First-principles data

GaB2N2P in I-4m2, No. 119, +2.4% biaxial strain in the (001) plane by PET-OMat-S (machine-learned potential) => energy relative to the unstrained cell 12.57 meV/atom, mean in-plane stress, positive in tension 8.273 GPa
CuCl3 in C2/m, No. 12 by r2SCAN+D3(BJ) (remark: not the ground state) => lowest optical phonon at the zone centre (negative if imaginary) 103.7 cm⁻¹
Ni3ZnSr2Si4N2 in C222, No. 21 by rVV10 => calculated band gap 0.00 eV
YAg5 in P4/mmm, No. 123 by MACE-MPA-0 (machine-learned potential) => volume 20.1 Å³/atom
Pb3SnS4 in R-3m, at 8 GPa by PBEsol (remark: without LO-TO splitting) => highest zone-center phonon frequency 263 cm-1
TaAlMg2O6 in Fm-3m, No. 225 by LDA => mean electronic relative permittivity 4.466, long-wavelength refractive index (mean over directions) 2.113, birefringence (extraordinary less ordinary index) 0.000
SnHg3SeTe3 in P4/mmm, No. 123 by HSE06 (remark: without LO-TO splitting) => highest zone-center phonon frequency 137 cm-1
silicon diselenide in P41212, No. 92 by AM05 => density of states within about 0.4 eV of the Fermi level 0.228 states/eV per atom
AlIr2Sr2Si in P4mm, No. 99 by vdW-DF-cx => density of states within about 0.2 eV of the Fermi level 0.484 states/eV per atom
LaInSiSn in Pmmm, No. 47 by HSE06 => density of states within about 0.2 eV of the Fermi level 0.440 states/eV per atom, mean Fermi velocity 7.650 10⁵ m/s
ordered ZnSn0.5Si0.5As1.5P0.5 in P1, No. 1 by HISS+SOC => volume 22.4 Å³/atom
ScCo3Al4 in Im-3m by MS-B86bl => net magnetic moment 0.21 μB/atom
Pt2Ni2CuRu3 in Fmmm, +1% biaxial strain in the (001) plane by r2SCAN => lowest optical phonon at the zone centre (negative if imaginary) 62.24 cm⁻¹
Bi2MgCaCs2 in P-4m2, No. 115 by PET-MAD-S 1.6 (machine-learned potential) => bulk modulus 16 GPa
SrCu2P4 in I4/mmm by r2SCAN => calculated band gap 0.00 eV
AgLaO in P4/nmm, No. 129 by HISS => elastic constant C44 13.68 GPa, Poisson's ratio (Hill average) 0.310, longitudinal speed of sound in a polycrystal 3.737 km/s, transverse speed of sound in a polycrystal 1.962 km/s, elastic Debye temperature 233.8 K
AgPtZn2 in P4/mmm, No. 123 by SCAN+rVV10 => volume 14.3 Å³/atom
ordered Hg0.2Zn0.8S0.2Se0.8 in R3m, No. 160 by PBEsol => formation energy -0.58 eV/atom
ordered Ba0.5Sr0.5AgSb0.25As0.75 in Cm, No. 8 by r2SCAN => calculated band gap 0.18 eV
CdNaRbTe2 in I-4m2, No. 119 by LDA => hole mass (harmonic mean over directions) 0.641 m_e
PtPdF6 in R-3, No. 148, +1% uniaxial strain along [0001] by OFR2 => volume 12.9 Å³/atom; vs observed: unstrained PtPdF6 (R-3): volume = 13.11 Å³/atom (diffraction)
Ag5Sc in P-62m, No. 189 by PBEsol => density of states within about 0.2 eV of the Fermi level 0.518 states/eV per atom, shear modulus (Hill average) 35.51 GPa, Young's modulus (Hill average) 96.21 GPa, elastic constant C11 168.4 GPa, elastic constant C12 98.54 GPa, elastic constant C13 68.42 GPa
Pt3TeSOSe3 in Cm, No. 8 by r2SCAN+rVV10 => mean distance from S to its 3 nearest neighbours 2.374 Å, mean distance from O to its 3 nearest neighbours 2.212 Å
ZnIn2Zr in I4/mmm, No. 139 by vdW-DF2 => density of states within about 0.2 eV of the Fermi level 0.836 states/eV per atom, mean Fermi velocity 4.180 10⁵ m/s
BeNaP in P-6m2, No. 187 by r2SCAN => volume 17.3 Å³/atom
InCuPt2 in Fm-3m, No. 225 by r2SCAN => formation energy -0.36 eV/atom
BeCd2SSe2 in P3m1 by PET-MAD-S 1.6 (machine-learned potential) (remark: without LO-TO splitting) => highest zone-center phonon frequency 365 cm-1
SnScTe in P4/nmm, No. 129 by PBEsol => volume 24.2 Å³/atom
FePTe in P21/c, No. 14 by r2SCAN (remark: without LO-TO splitting) => highest zone-center phonon frequency 424 cm-1
CsHS in I4/m by r2SCAN+D3(BJ) => volume 25.5 Å³/atom
Hf2Sc2O5Se2 in I4/mmm, No. 139 by MN15-L => mean electron effective mass 0.66 m_e
CoRhBaP2 in I-4m2, No. 119 by r2SCAN => volume 18.8 Å³/atom